Calculated properties

DFT (PBEsol) run on AlCrNiTi (F4̄3m), [001] axis strained uniaxially by -2.4% (remark: without LO-TO splitting) finished: highest-frequency Γ mode without LO–TO splitting = 344 cm^-1
DFT (PBEsol) run on CdTe (R3m) (remark: without LO-TO splitting) finished: highest-frequency Γ mode without LO–TO splitting = 156 cm^-1; vs measured: CdTe (F-43m): highest zone-centre phonon 141 cm⁻¹ (Raman scattering)
r2SCAN meta-GGA run on ordered RbLiCdSe₁.₅S₀.₅ (C2) (remark: without LO-TO splitting) finished: highest-frequency Γ mode without LO–TO splitting = 345 cm^-1
HSE06 hybrid DFT run on MgNZr₃ (Pmmm), under 4 GPa (remark: without LO-TO splitting) finished: highest-frequency Γ mode without LO–TO splitting = 609 cm^-1
WC run on I₂KTl (R3m) (remark: without LO-TO splitting) finished: highest-frequency Γ mode without LO–TO splitting = 114 cm^-1
DFT (PBEsol) run on Cd2HgZnS4 (P-4m2) (remark: without LO-TO splitting) finished: highest-frequency Γ mode without LO–TO splitting = 297 cm^-1
DFT (PBEsol) run on CGeSi₃Sn₅ (Cm) (remark: without LO-TO splitting) finished: highest-frequency Γ mode without LO–TO splitting = 542 cm^-1
MACE-MPA-0+D3(BJ) (machine-learned potential) run on H₃I₃S₃TiZr₂ (Cm), keeping the Zr₂TiS₃H₃Br₃ lattice (remark: without LO-TO splitting) finished: highest-frequency Γ mode without LO–TO splitting = 1103 cm^-1
r2SCAN meta-GGA run on BiCs₂PSr₂ (P4mm) (remark: without LO-TO splitting) finished: highest-frequency Γ mode without LO–TO splitting = 177 cm^-1
PET-MAD-S 1.6 (machine-learned potential) run on Au₄Li₃Zn (P4/mmm) (remark: without LO-TO splitting) finished: highest-frequency Γ mode without LO–TO splitting = 416 cm^-1
DFT (PBEsol) run on NaCl-type SZn (remark: without LO-TO splitting) finished: highest-frequency Γ mode without LO–TO splitting = 109 cm^-1; vs measured: SZn (F-43m): highest zone-centre phonon 277.5 cm⁻¹ (16 K, Raman scattering)
r2SCAN meta-GGA run on InLuNb₂O₈ (Cm) (remark: without LO-TO splitting) finished: highest-frequency Γ mode without LO–TO splitting = 879 cm^-1